First-principles data

formula, space group, method, result, measured
γ-indium monoselenide, R3m, r2SCAN+D3(BJ), conduction-band effective mass 0.12 m_e, "electron mass = 0.138 m_e (gamma polytype, rhombohedral, in the basal plane, cyclotron mass measurement)"
TaWN2, Cmc2_1, HISS, computed band gap Eg 0.0 eV, -